Computed values

r2SCAN meta-GGA gives CoPTe (space group Pmn21) a field gradient Vzz (Co) of -1.31 ×10²¹ V/m², a field gradient's asymmetry (Co) of 0.89, a quadrupole coupling size (Co) of 13.4 MHz, a highest NQR line (Co) of 2.62 MHz, a field gradient Vzz (P) of 8.40 ×10²¹ V/m² and a field gradient's asymmetry (P) of 0.09.
r²SCAN+rVV10 predicts that ordered Hg₀.₅Zn₀.₅Se (space group #33) has a field gradient Vzz (Zn) of 0.38 ×10²¹ V/m², a field gradient's asymmetry (Zn) of 0.35, a quadrupole coupling size (Zn) of 1.11 MHz and a highest NQR line (Zn) of 0.327 MHz.
r²SCAN+rVV10 predicts that AgBa₂O₂Cl (space group #166) has a field gradient Vzz (O) of 8.56 ×10²¹ V/m², a field gradient's asymmetry (O) of 0.00, a quadrupole coupling size (O) of 5.30 MHz, a highest NQR line (O) of 1.59 MHz, a field gradient Vzz (Cl) of 0.075 ×10²¹ V/m² and a field gradient's asymmetry (Cl) of 0.00.
r2SCAN meta-GGA gives NbInCaO₅ (space group #15) a field gradient Vzz (Ca) of 5.02 ×10²¹ V/m², a field gradient's asymmetry (Ca) of 0.40, a quadrupole coupling size (Ca) of 4.95 MHz, a highest NQR line (Ca) of 1.04 MHz, a field gradient Vzz (In) of 8.06 ×10²¹ V/m² and a field gradient's asymmetry (In) of 0.48.
r²SCAN+rVV10 predicts that AgK₂Br₄ (space group #123) has a field gradient Vzz (K) of 0.22 ×10²¹ V/m², a field gradient's asymmetry (K) of 0.68, a quadrupole coupling size (K) of 0.315 MHz, a highest NQR line (K) of 0.169 MHz, a field gradient Vzz (Ag) of 7.26 ×10²¹ V/m² and a field gradient's asymmetry (Ag) of 0.00.
r2SCAN meta-GGA gives InPdSr₄ (space group #15) a field gradient Vzz (Pd) of -5.11 ×10²¹ V/m², a field gradient's asymmetry (Pd) of 0.73, a quadrupole coupling size (Pd) of 81.5 MHz, a highest NQR line (Pd) of 22.6 MHz, a field gradient Vzz (In) of 11.0 ×10²¹ V/m² and a field gradient's asymmetry (In) of 0.35.
r2SCAN meta-GGA predicts that CaTiO₃ (calcium titanium oxide) (space group #74) has a field gradient Vzz (Ca) of -2.35 ×10²¹ V/m², a field gradient's asymmetry (Ca) of 0.44, a quadrupole coupling size (Ca) of 2.31 MHz, a highest NQR line (Ca) of 0.486 MHz, a field gradient Vzz (Ti) of -0.64 ×10²¹ V/m² and a field gradient's asymmetry (Ti) of 0.81. Measurements on CaTiO3 (Pnma) find a field gradient asymmetry of 0.75 (for Ca, by solid-state nuclear magnetic resonance, on a powder) and a quadrupole coupling of 2.09 MHz (for Ca, for ⁴³Ca, by solid-state nuclear magnetic resonance, on a powder).
r2SCAN meta-GGA predicts that GaLaGe (space group #156) has a field gradient Vzz (La) of 5.84 ×10²¹ V/m², a field gradient's asymmetry (La) of 0.00, a quadrupole coupling size (La) of 29.1 MHz, a highest NQR line (La) of 6.23 MHz, a field gradient Vzz (Ga) of -2.77 ×10²¹ V/m² and a field gradient's asymmetry (Ga) of 0.00.